Compound; Space group; System; measured; Theory; Result
ZnSiN2; P3m1, trigonal; +3% biaxial strain in the (11-20) plane, other dimensions held; -; HSE06@PBE; calculated smallest direct gap 1.667 eV
MgZnO2 (magnesium zinc oxide); R3m, rhombohedral; -; MgZnO2 (alloy, P63mc): band gap 4.5 eV (film); PBE+D3; calculated smallest direct gap 1.554 eV
ScIn2N3 (scandium indium nitride); Cmc21, orthorhombic; +0.5% uniaxial strain along [001]; -; DFT (r2SCAN); calculated smallest direct gap 2.033 eV
HfZrTiSiO8; P2, monoclinic; -; -; DFT (LDA); calculated smallest direct gap 2.654 eV
CsPbF3; Amm2; -; -; HSE06@PBE; calculated smallest direct gap 4.224 eV
GeSi3O8; C2, monoclinic; -; -; rVV10; calculated smallest direct gap 4.412 eV
Pt3TeS2Se3; -; free-standing 2D crystal, -2% biaxial strain in its plane; -; DFT-PBEsol; calculated smallest direct gap 1.320 eV
Ta3NbO10 (tantalum niobium oxide); Cm, monoclinic; +0.75% biaxial strain in the (100) plane; -; RPBE; calculated smallest direct gap 1.878 eV
SnGe2SiO8; Cmmm, orthorhombic; -; -; DFT-PBE; calculated smallest direct gap 1.827 eV
SrAl2HfO6 (strontium aluminum hafnium oxide); Imm2, orthorhombic; -; -; DFT (r2SCAN); calculated smallest direct gap 4.578 eV
lithium niobite (LiNbO2); -; -; -; PBE0@PBE; calculated smallest direct gap 3.097 eV
GeSiO4; P321, trigonal; -2% biaxial strain in the (0001) plane; -; PBE+D3; calculated smallest direct gap 4.103 eV
La2ScAlO6 (lanthanum scandium aluminum oxide); R-3, rhombohedral; -; -; HSE03; calculated smallest direct gap 5.954 eV
Sn2TiSiO8; I-4m2, tetragonal; -; -; GW (G0W0 from PBE); calculated smallest direct gap 3.932 eV
LaPb2NbO6 (lanthanum lead niobium oxide); Pmm2, orthorhombic; -; -; DFT (LDA); calculated smallest direct gap 1.974 eV
rock-salt LiCl; Fm-3m; -; band gap 9.5 eV (NaCl structure, approximate value); PBE0@PBE; calculated smallest direct gap 8.663 eV
LiHS; Pmc21, orthorhombic; -; -; DFT-PBE; calculated smallest direct gap 3.482 eV
GaAlN2 (gallium aluminum nitride); P3m1, trigonal; -0.5% biaxial strain in the (0001) plane; -; DFT-PBEsol; calculated smallest direct gap 2.752 eV
RbKPb2Cl6; P4/mmm; -; -; DFT (LDA); calculated smallest direct gap 1.440 eV
PbZrO3 (lead zirconium oxide); I4/mcm, tetragonal; -; -; hybrid DFT (HSE06); calculated smallest direct gap 3.347 eV
NiPS3; C2/m, monoclinic; -1% biaxial strain in the (001) plane; "unstrained NiPS3 (C2/m): ordered moment 1.05 μB (for Ni, by neutron diffraction); unstrained NiPS3 (monoclinic, C2/m): band gap 1.6 eV (approximate)"; hybrid DFT (HSE06); "calculated smallest direct gap 2.989 eV; largest spin moment on one atom 1.484 μB"
SnSi2O6; C222, orthorhombic; -; -; DFT (LDA); calculated smallest direct gap 3.002 eV
SiO2; C2/c; -; SiO2 (P42/mnm): optical gap 8.75 eV (single crystal, 290 K, optical absorption threshold); HSE06@PBE; calculated smallest direct gap 7.406 eV
PbCl2 (lead chloride); -; free-standing 2D crystal, +4.5% biaxial strain in its plane; -; hybrid DFT (HSE06); calculated smallest direct gap 4.843 eV
CaZnO2 (calcium zinc oxide); P3m1, trigonal; at 0.5 GPa; -; HSE06@PBE; calculated smallest direct gap 3.175 eV
Li2CaSiO4; I-42m, tetragonal; -; -; SCAN; calculated smallest direct gap 6.623 eV
LiAgNb2O6 (lithium silver niobium oxide); R3, rhombohedral; -; -; HSE06@PBE; calculated smallest direct gap 4.587 eV
WMoO6 (tungsten molybdenum oxide); Pm, monoclinic; +1.5% biaxial strain in the (001) plane; -; revPBE; calculated smallest direct gap 2.472 eV
inverse perovskite Ca3SnO; -; -; -; HSEsol; calculated smallest direct gap 0.397 eV
Li2SnCSiO7; P21/m, monoclinic; -; -; DFT-PBEsol; calculated smallest direct gap 3.329 eV
Zn2GeSiN4; P21, monoclinic; +4.5% biaxial strain in the (100) plane; -; DFT-PBE; calculated smallest direct gap 1.850 eV
AlGaSb2 (aluminum gallium antimonide); P3m1, trigonal; -; -; HSE06@PBE; calculated smallest direct gap 0.759 eV